First-principles data

Formula	Space group	Case	Theory	Result	measured
Ta2NiGa3	P63/mmc	-	DFT (r2SCAN)	G-modulus 114 GPa; E 285 GPa	-
(301)-oriented TaW8 surface	I4/mmm	-	r2SCAN+rVV10	E_surf 3.9 J/m²	-
Cd2ZnTe3	Imm2	-	DFT (r2SCAN)	formation energy -0.6 eV/atom	-
TaFePt2	I4/mmm	neutral missing iron atom (VFe), under iron-rich conditions	DFT (r2SCAN)	formation energy E_f 1.0 eV	-
GdV2O4	Pnma	-	DFT (r2SCAN)	D_calc 7.02 g/cm3; signed distance to the hull of all other phases (positive above) 44 meV per atom; cohesive energy 6.46 eV/atom	-
Ba3OTe2	Pnma	-	r2SCAN+rVV10	D_calc 5.20 g/cm3; signed distance to the hull of all other phases (positive above) 47 meV per atom; cohesive energy 4.76 eV/atom	-
(010)-oriented Sc5As4Te surface	Immm	-	DFT-LDA	E_surf 0.7 J/m²	-
Cu16Cd7PtO32	I-4	-	r2SCAN+U	max. atomic moment 0.44 μ_B; magnetisation μ_0M 0.00 T; magnitude of the spin polarization at the Fermi level 76 %	-
normal spinel cobalt gallate	-	-	DFT (r2SCAN)	net magnetic moment μ 0.0 μB/atom	-
TlBaVO4	Pnma	-	r2SCAN+rVV10	G-modulus 23 GPa; E 60 GPa	-
La3BiCu2O8	P4mm	-	DFT (r2SCAN)	net magnetic moment μ 0.0 μB/atom	-
ordered Mg0.25Cd0.25Zn0.5S	Pc	-	DFT (r2SCAN)	optical dielectric constant calculated with r2SCAN 4.93	-
L12 TiCo3	Pm-3m	-	DFT (r2SCAN)	cell volume per atom 12 Å³ per atom	volume 11.80 Å³/atom (diffraction)
(100)-oriented Ca7Ga3N2 surface	Cmmm	-	DFT (PBEsol)	electron work function 2.8 eV	-
Ca16Mg7CrBi16	P1	-	r2SCAN+rVV10	max. atomic moment 3.86 μ_B; magnetisation μ_0M 0.00 T; magnitude of the spin polarization at the Fermi level 0.00 %; magnetic energy difference ΔE = E_other − E_FM (lowest-energy other order) -4 meV per magnetic atom	-
Fe7Co4Ga	P-1	-	DFT (r2SCAN)	net magnetic moment μ 2.2 μB/atom	-